Calculated properties

| compound | space group | system | theory | result | measured |
|---|---|---|---|---|---|
| Ag2 Cl6 Rh1 | R-3 | - | r2SCAN+D3(BJ)-ATM+SOC | mean atomic volume 22.6 A^3/atom | - |
| Al2 In1 S8 Sr2 V1 | P-42m | - | GGA-PBEsol | GH 18.10 GPa; polycrystalline Young's modulus (Hill) 46.71 GPa; maximum zone-centre vibrational frequency of the computational cell 465.7 cm^-1; maximum spin magnetic moment on a single atom 1.714 μB; mixing enthalpy with respect to P4/nbm SrVAlS4 and P4/nbm SrInAlS4 5.598 meV/atom; νH 0.290 | - |
| wolframite-type GaTaO4 | P2/c | Li substituting for Ga, 1 in 4 | r2SCAN+rVV10 | computed maximum bandgap in the neighbourhood of the Fermi energy 3.812 eV; computed E_gap (HOMO-LUMO) 0.000 eV | undoped GaTaO4 (P2/c): band gap = 4.61 eV (powder, diffuse reflectance) |
| Sr3LaMgIn3 | R3m | - | PET-MAD-S 1.6 (machine-learned potential) | mean atomic volume 32.9 A^3/atom | - |
| Al3 Ni6 Tl1 Y2 | C2/m | - | TM | density of electronic states g(E) within roughly 0.4 eV on either side of the Fermi level 0.765 states/eV per atom | - |
| Ba1 Ga6 Mg2 | Immm | point defect La_{Ba}, 1 in every 4 substituted | r2SCAN+D3(BJ)-ATM | density of electronic states g(E) within roughly 0.4 eV on either side of the Fermi level 0.293 states/eV per atom | - |
| Co1 La2 N1 Ni1 | P4/mmm | - | HSE | density of electronic states g(E) within roughly 0.4 eV on either side of the Fermi level 0.404 states/eV per atom | - |
| potassium monoferrite | I-42d | - | LDA | maximum spin magnetic moment on a single atom 3.642 μB | KFeO2 (Pbca): ordered moment = 3.91 μB (for Fe) |